Task: estimate the r2SCAN meta-GGA result for Na2YBe2Ni7Al12O36 [Pm].
Answer: formation energy -2.41 eV/atom

Task: estimate the r2SCAN+U result for O'3-NaNiO2.
Answer: ρ_calc 4.80 g cm⁻³
As measured, it has a density of 4.72 g/cm³ (monoclinic low-temperature form).

Task: estimate the GGA-PBEsol result for AlC2Cr2Ta [P63/mmc].
Answer: incompressibility 211 GPa

Q: What does r2SCAN meta-GGA give for antifluorite Mg2Ge [Fm-3m]?
A: The volume per atom is 21.5 Å3/atom.

Task: estimate the r2SCAN+rVV10 result for B14Ba7O42SiTi6 [R-3c].
Answer: formation energy -3.07 eV/atom

Q: What does r2SCAN meta-GGA give for the (101) surface plane of Co4Ir5Ni [P2/c]?
A: The surface energy per unit area is 2.34 J m⁻².

Task: estimate the r2SCAN meta-GGA result for CaCo3Cu5 [P3m1].
Answer: volume per atom 13.4 Å3/atom

Task: estimate the r2SCAN meta-GGA result for Al2N4SiZn [Cmc21].
Answer: ρ_calc 4.08 g cm⁻³, energy relative to the most stable decomposition products -3 meV per atom and E_coh 5.36 eV/atom

Task: estimate the derived from HSE06 under pressure (with r2SCAN's cells and pressures) result for Rh2O3 [R-3c].
Answer: drop in the HSE06 lowest direct gap relative to the band gap on expanding the volume by 1% 2 meV

Task: estimate the r2SCAN+rVV10 result for CO3SZn2 [P2].
Answer: volume per atom 12.1 Å3/atom

Task: estimate the derived from a Pourbaix diagram (r2SCAN+U, with tabulated energies of ions and oxides) result for Hg2Mn3O8 [C2/m].
Answer: maximum aqueous decomposition free energy per manganese atom between 0.6 and 1.5 V at pH 14 0.89 eV

Q: What does r2SCAN+U give for FeNi6O7 [R-3]?
A: The formation energy is -1.26 eV/atom.